DFT results

WC gives NbTi2CN2 (space group Immm) (remark: doubtful: it includes the strain energy of another functional's geometry) a heat of formation of -1.59 eV/atom. GGA-PBEsol gives Ag3LaBa2O6 (space group P4/mmm) an atomic volume of 17.2 Å^3/atom. GGA-PBEsol gives RuCoAl2 (space group P4/mmm) an elastic stiffness constant C13 of 143.6 GPa, an elastic stiffness constant C33 of 340.4 GPa, an elastic stiffness constant C44 of 134.8 GPa, a Poisson's ratio (Voigt–Reuss–Hill average) of 0.258, a polycrystalline longitudinal sound velocity of 7.065 km s⁻¹ and a transverse acoustic velocity vT in polycrystalline form of 4.037 km s⁻¹. r2SCAN meta-GGA gives Sn3C5 (space group P-43m) a crystallographic density Dx of 6.655 g/cc, an avg. NN distance rNN of 1.862 Å, a unit-cell edge length a of 4.700 Å and an average distance from the C site to its 4 nearest neighbors of 1.978 Å. revPBE predicts that a free-standing 2D crystal of NbS2 has a mean density of states in a window of roughly ±0.2 eV centred on EF of 0.889 states/eV per atom. PET-OMAD-S+D3(BJ) (machine-learned potential) gives GaSc3Y2N6 (space group C2/m) an atomic volume of 11.7 Å^3/atom. HSE06@PBE predicts that Sn2LaNbO6 (space group Fm-3m) has a calculated energy gap of 2.40 eV. GGA-PBEsol predicts that Zr5HfN6 (space group P2/m) (-1.2% (001) biaxial strain) has an atomic volume of 11.6 Å^3/atom. r2SCAN meta-GGA gives Ca4P2O (space group I4/mmm) a GH of 48.31 GPa, a Young's modulus (Voigt–Reuss–Hill average) of 116.8 GPa, an elastic stiffness constant C11 of 150.2 GPa, an elastic stiffness constant C12 of 20.94 GPa and an elastic stiffness constant C13 of 31.84 GPa. GGA-PBEsol predicts that a free-standing 2D crystal of Sb2O2ClBr has a unit-cell edge length a of 3.757 Å, a b lattice parameter of 7.506 Å, an avg. NN distance rNN of 2.499 Å, a thickness excluding van der Waals radii of 5.576 Å, a shortest O–neighbor distance in the first coordination shell of 2.235 Å and a longest O–neighbour distance in the first coordination sphere of 2.249 Å. GGA-PBE gives Y2Mg3As4 (space group P-43m) (biaxially strained by +1.5% in the (001) plane, cell otherwise fixed) a wavenumber of the lowest-lying optical phonon at the Brillouin zone centre (negative if imaginary) of 74.65 cm⁻¹, an ε∞ (isotropic average) of 8.178 and a directionally averaged long-wavelength refractive index of 2.860. GGA-PBE gives CaLaAuSi3 (space group Amm2) (-2.25% biaxial strain in the (001) plane) a calculated energy gap of 0.00 eV. When SnLi8O6 (R-3) is measured, the volume is 8.77 Å³/atom (diffraction). rigid-ion Morse (force field) predicts that SnLi8O6 (space group P63cm) has an atomic volume of 10.1 Å^3/atom. SevenNet-l3i5 (machine-learned potential) predicts that Ni5Co4Fe3 (space group Pmm2) (applied [001]–[010] shear of +5.4%) has an energy difference ΔE with respect to the unstrained lattice of 14.10 meV atom⁻¹ and a shear stress component of 7.674 GPa. As measured, RbI (Fm-3m) at ambient pressure has a volume of 49.47 Å³/atom (diffraction). RPBE gives rock salt RbI (space group Fm-3m) (P = 0.5 GPa) an atomic volume of 54.6 Å^3/atom. GGA-PBEsol gives VW2Ti2N5 (space group I4mm) a heat of formation of -1.05 eV/atom.